Computed values

According to GGA-PBEsol, Li4Ti2SiGeO10 (P-4m2, tetragonal) has an average volume per atom of 10.3 Å³ per atom.
At the r²SCAN level, ScCu2 (I4/mmm) (at 10 GPa) shows an average volume per atom of 13.8 Å³ per atom.
At the rigid-ion Morse (force field) level, BaSrZr2O6 (Amm2, orthorhombic) (-1.5% uniaxial deformation along [010]) (remark: doubtful) shows an average volume per atom of 14.5 Å³ per atom.
According to LDA, Sn2Ge5Si (P3m1, trigonal) (+1.5% uniaxial deformation along [0001]) has an average volume per atom of 24.9 Å³ per atom.
At the EAM (force field) level, Fe2CoNi (P-6m2, hexagonal) shows an average volume per atom of 11.3 Å³ per atom.
At the EAM (force field) level, D022 titanium trialuminide (remark: doubtful: it relaxed to a cell whose proportions differ from the given one's by over 8%) shows an average volume per atom of 17.1 Å³ per atom.
At the PET-OMAD-S (machine-learned potential) level, In4PAs3 (P-43m) (+1.6% uniaxial strain along [111]) shows an average volume per atom of 27.8 Å³ per atom.
At the GGA-PBEsol level, K2TaSbO6 (P4/mmm, tetragonal) (+3% uniaxial deformation along [110]) shows an average volume per atom of 12.8 Å³ per atom.
As measured, unstrained MnSi (P213) has a volume of 11.82 Å³/atom (diffraction). According to MACE-MPA-0 (machine-learned potential), B20 manganese monosilicide (under biaxial strain of -0.5% in the (001) plane) has an average volume per atom of 11.7 Å³ per atom.
According to PET-OMat-S (machine-learned potential), W7Ta (C2/m, monoclinic) has an average volume per atom of 16.4 Å³ per atom.
According to GGA-PBE, Ti3Se2O4 (C2) (-3% biaxial strain in the (001) plane) has an average volume per atom of 24.5 Å³ per atom.
According to PBE+D3(BJ), SbB7P8 (Pmm2, orthorhombic) has an average volume per atom of 16.0 Å³ per atom.
At the r²SCAN level, CdPbTe2 (P3m1, trigonal) shows an average volume per atom of 40.9 Å³ per atom.
At the GGA-PBEsol level, GeSn2N4 (Pm, monoclinic) shows an average volume per atom of 14.8 Å³ per atom.
At the PET-OMat-S (machine-learned potential) level, CaZn3S3Se (P3m1, trigonal) shows an average volume per atom of 23.6 Å³ per atom.
In the lab, SrBiS2F (P4/nmm) shows a volume of 22.98 Å³/atom (300 K, diffraction). According to PBE+D3, SrBiS2F (P4/nmm, tetragonal) has an average volume per atom of 22.9 Å³ per atom.
Experiment gives CsPbCl3 (Pm-3m) a volume of 35.22 Å³/atom (diffraction). At the PET-OMat-S (machine-learned potential) level, cubic perovskite cesium lead chloride shows an average volume per atom of 37.7 Å³ per atom.
Experiment gives BAs (F-43m) a volume of 13.63 Å³/atom (diffraction). According to rev-vdW-DF2, cubic boron arsenide has an average volume per atom of 13.9 Å³ per atom.
Experiment gives Cs3BiCl6 (C2/c) a volume of 36.04 Å³/atom (diffraction). At the LDA level, cesium hexachlorobismuthate(III) (Fm-3m, cubic) shows an average volume per atom of 38.4 Å³ per atom.
At the CHGNet 0.3.0 (machine-learned potential) level, Lu2ScAlO6 (I4/m) (at 16 GPa) shows an average volume per atom of 10.3 Å³ per atom.
At the SevenNet-l3i5 (machine-learned potential) level, VHfCN (R3m, rhombohedral) (under biaxial strain of -1% in the (0001) plane) shows an average volume per atom of 10.3 Å³ per atom.
According to rev-vdW-DF2, WMoSe4 (P-6m2) has an average volume per atom of 20.6 Å³ per atom.
At the GGA-PBEsol level, PtCu5 (C2/m, monoclinic) shows an average volume per atom of 12.1 Å³ per atom.
According to Stillinger-Weber (force field), Cd3Zn3S4Se2 (P3m1, trigonal) (under biaxial strain of -3% in the (0001) plane) has an average volume per atom of 22.2 Å³ per atom.